compound  space group  system  measured  functional  remark  result
Tl2BiSbTe4  C2/m  -  -  GGA-PBEsol  -  formation energy -0.24 eV/atom
Cs5RbBr6 (cesium rubidium bromide)  P2/m, #10  -0.8% uniaxial strain along [100]  -  PW91  -  energy relative to the unstrained cell 0.166 meV/atom; uniaxial stress, positive in tension -0.169 GPa
Au5Ag2 intermetallic  R-3m, #166  -0.75% biaxial strain in the (0001) plane  -  r2SCAN+rVV10  -  theoretical band gap 0.00 eV
Cd1 Ge1 N1 P1  P3m1, #156  -  -  DFT-LDA  doubtful: the gap is so narrow that the bands may be inverted  hole mass (harmonic mean over directions) 0.118 m_e
B5 In1 N4 P2  Amm2, #38  at 4.5 GPa  -  PBE+D3(BJ)  -  density of states within about 0.4 eV of the Fermi level 0.074 states/eV per atom
Ge1 Te1  -  isolated sheet  -  r²SCAN  -  theoretical band gap 0.88 eV
Mo2 S3 Sn2 Te5  Pm, #6  -  -  PBE+D3(BJ)  -  formation energy -0.30 eV/atom
InNaO (indium sodium oxide)  P4/mmm, #123  -  -  GGA-PBEsol  -  density 5.139 g/cm³; mean distance to the nearest neighbour 2.269 Å; lattice constant a 3.344 Å; lattice constant c 4.444 Å; mean distance from the Na site to its 2 nearest neighbours 2.365 Å
hcp Y  P63/mmc, #194  -1.5% uniaxial strain along [11-20]  -  DFT-LDA  -  lowest optical phonon at the zone centre (negative if imaginary) 83.86 cm⁻¹
LiLaV2O7  I-4m2  +3% uniaxial strain along [110], other dimensions held  -  r²SCAN  -  mean electron effective mass 0.50 m_e
B2 ZrRu  -  at 8 GPa  -  GGA-PBE  doubtful  mean Fermi velocity 6.761 10⁵ m/s
Hf3Zr4Pb intermetallic  Pmm2, #25  -  -  MACE-MPA-0 (machine-learned potential)  -  formation energy -0.02 eV/atom
SrZn2P2 (strontium zinc phosphide)  P-3m1, #164  -  -  PET-MAD-S 1.6 (machine-learned potential)  -  volume 20.5 Å³/atom
Pb2Ge3Si7  Cm  -  -  SevenNet-l3i5 (machine-learned potential)  without LO-TO splitting  highest zone-center phonon frequency 461 cm-1
TaNb3VN5  Cm  -2.4% biaxial strain in the (001) plane  -  GGA-PBE  -  theoretical band gap 0.00 eV
HfZrO4 (hafnium zirconium oxide)  Pc, #7  at 1.5 GPa  -  r²SCAN  -  mean electron effective mass 1.59 m_e
Sn2ZrTiO6 (tin zirconium titanium oxide)  Fm-3m, #225  -  -  PW91  -  mean electron effective mass 0.25 m_e
Al2 As1 In1 N2  P3m1, #156  -  -  PET-OMat-S (machine-learned potential)  -  lowest optical phonon at the zone centre (negative if imaginary) 99.27 cm⁻¹
kesterite-type Cu2ZnSnS4  -  -2.4% biaxial strain in the (001) plane  -  r²SCAN  -  strain normal to the (001) plane 2.962 %
Sc2InN3 (scandium indium nitride)  P-3m1, #164  -  -  GGA-PBEsol  doubtful  birefringence (extraordinary less ordinary index) -0.054
Co1 Ge1 Ni3 Si3  Pm, #6  +3% biaxial strain in the (010) plane  -  MACE-MPA-0 (machine-learned potential)  -  energy relative to the unstrained cell 7.885 meV/atom; mean in-plane stress, positive in tension 3.481 GPa
tetragonal perovskite SrRuO3  I4/mcm, #140  -1.6% biaxial strain in the (001) plane  unstrained SrRuO3 (Pnma): ordered moment = 1.4 μB (for Ru, neutron powder diffraction)  PW91  -  density of states within about 0.2 eV of the Fermi level 0.466 states/eV per atom; spin polarisation near the Fermi level -24.22 %; largest spin moment on one atom 1.181 μB
NiInSn  F-43m  -  -  GGA-PBEsol  -  density of states within about 0.2 eV of the Fermi level 0.371 states/eV per atom; mean Fermi velocity 9.303 10⁵ m/s; shear modulus (Hill average) 43.37 GPa; Young's modulus (Hill average) 112.7 GPa; elastic constant C11 158.6 GPa; elastic constant C12 61.19 GPa
Mg2SiO4  Fd-3m  -3% biaxial strain in the (001) plane, other dimensions held  -  GGA-PBE  -  mean electron effective mass 0.41 m_e